thortveitite-type Mg2As2O7 (C2/m), +2% uniaxial strain along [010], other dimensions held; PBEsol0; computed min. direct gap 5.922 eV; optical transition energy (median) 13.18 eV
Ag2CuAl4 (R3m), -3% biaxial strain in the (0001) plane, other dimensions held; MACE-MPA-0 (machine-learned potential); E(ε) − E(0) 19.28 meV atom⁻¹; ⟨σ_∥⟩ (tension positive) -7.301 GPa
SrCoPdO6 (P-31m), +2% uniaxial strain along [0001]; WC; maximum local spin moment 1.160 Bohr magnetons
Pd3Si4 (C2/m), +1% biaxial strain in the (100) plane; r2SCAN meta-GGA; d_max from Pd to its first coordination shell 2.741 Å; strain perpendicular to the (100) plane -1.066 %
Zr4IrRh3As4 (P-43m); vdW-DF-cx; direction-averaged hole mass m_h (harmonic mean) 0.329 mₑ
Al5As3Ga2P4 (No. 160); PET-MAD-S 1.6 (machine-learned potential); V/N 21 Å^3/atom
N8Si3Sn3 (No. 6); r2SCAN meta-GGA (remark: doubtful: two programs disagree under PBEsol); heat of formation -0.4 eV per atom
ScTe4Y (No. 12); PET-OMAD-S (machine-learned potential); v_t (polycrystal) 1.990 km s⁻¹; elastic Debye temperature θ_D 218.4 K
spinel iron orthotitanate (No. 227); MACE-MPA-0 (machine-learned potential); V/N 12 Å^3/atom; vs observed: volume = 11.14 Å³/atom (diffraction)
HgSeSn (No. 156); GGA-PBEsol (remark: without LO-TO splitting); highest optical phonon frequency at Γ 133 cm^-1
Cd4Se5Zn (No. 82), -3.6% biaxial strain in the (001) plane, other dimensions held; Stillinger-Weber (force field); E(ε) − E(0) 29.27 meV atom⁻¹; ⟨σ_∥⟩ (tension positive) -5.207 GPa
As6LaY5 (No. 12), +2% biaxial strain in the (010) plane; GGA-PBEsol; V/N 25 Å^3/atom
In3Ga3S2Te4 (Cm); r2SCAN+D3(BJ); heat of formation -0.5 eV per atom
EuMg2 (No. 191); MACE-MPA-0 (machine-learned potential) (remark: doubtful: it relaxed to a cell whose proportions differ from the given one's by over 8%); incompressibility 24 GPa
Ag2In3Ni (No. 156); GGA-PBEsol; length of lattice vector a 3.153 Å; c lattice constant 13.32 Å; D_calc 8.960 g/cm^3; average distance from each atom to its closest neighbor 2.761 Å
CrZn3 (No. 139), spins ferromagnetic; DFT-LDA; computed band gap E_g 0.0 eV